| Compound | Space group | System | Method | Remark | Result | observed |
|---|---|---|---|---|---|---|
| Zr5TaAl3C3 | Cm | - | rev-vdW-DF2 | - | density of states within about 0.4 eV of the Fermi level 0.455 states/eV per atom | - |
| AlBr2I | P-1 | at 2 GPa | rVV10 | - | lowest optical phonon at the zone centre (negative if imaginary) 41.69 cm⁻¹ | - |
| lithium hexafluoroarsenate(V) | No. 225 | same cell size and shape as LiPF6 | HSE06 | - | mean distance to the nearest neighbour 1.746 Å; mean distance from the As site to its 6 nearest neighbours 1.718 Å | - |
| ScInS2 | R-3m | - | HSE03 | - | electron effective mass 0.69 electron masses | - |
| Sc3FeO (scandium iron oxide) | No. 221 | -1.5% equibiaxial strain in (111) | PBEsol | - | lowest optical phonon at the zone centre (negative if imaginary) 111.9 cm⁻¹ | - |
| CaNbNO2 | No. 99 | - | PBEsol | doubtful | electron effective mass 0.60 electron masses | - |
| LaHS2 | No. 11 | ε_[100] = -1%, uniaxial | HSE06 | - | calculated smallest direct gap 3.446 eV; energy relative to the unstrained cell 0.434 meV/atom; uniaxial stress, positive in tension -0.619 GPa | - |
| Al2Ge2Se3S | No. 42 | - | HISS | - | volume 23 Å³ per atom | - |
| Si4CGe3 | No. 38 | - | r2SCAN | - | density of states within about 0.2 eV of the Fermi level 0.054 states/eV per atom | - |
| 2H-tantalum disulphide | - | ε_[1-100] = +3%, uniaxial | rVV10 | - | volume 20 Å³ per atom | unstrained TaS2 (P63/mmc): volume 19.18 Å³/atom (diffraction) |
| Sn2SSeTe2 | No. 156 | - | optB88-vdW | - | volume 29 Å³ per atom | - |
| TiCoIrAl | Pmmm | on the lattice of TiCoNiAl | OFR2 | - | density of states within about 0.2 eV of the Fermi level 0.365 states/eV per atom; mean Fermi velocity 3.854 10⁵ m/s; spin polarisation near the Fermi level 74.80 %; largest spin moment on one atom 0.922 μB | - |
| Sc2GaN3 | I4/mmm | at 9 GPa | HSE06 | - | calculated band gap 1.4 eV | - |
| MnZn3Te4 (manganese zinc telluride) | No. 111 | - | vdW-DF2 | doubtful: it includes the strain energy of another functional's geometry | formation energy -0.4 eV per atom | - |
| A15 Mo3Si | Pm-3n | - | optB86b-vdW | - | formation energy -0.3 eV per atom | formation enthalpy -125.2 kJ/mol, or -0.3244 eV/atom (298 K, combustion calorimetry) |
| 2H-molybdenum(IV) telluride | - | ε_[0001] = -1%, uniaxial | r2SCAN+rVV10 | - | lattice constant a 3.549 Å; lattice constant c 14.06 Å; density 7.602 g/cm³; mean distance to the nearest neighbour 2.723 Å; shortest distance from Te to its first shell of neighbours 2.723 Å; longest distance from Te to its first shell of neighbours 2.723 Å | unstrained MoTe2 (hexagonal, P63/mmc): density 7.7 g/cm³ (298 K); unstrained MoTe2 (P63/mmc): a = 3.52, c = 13.91 Å (single crystal, 100 K, single-crystal X-ray diffraction) |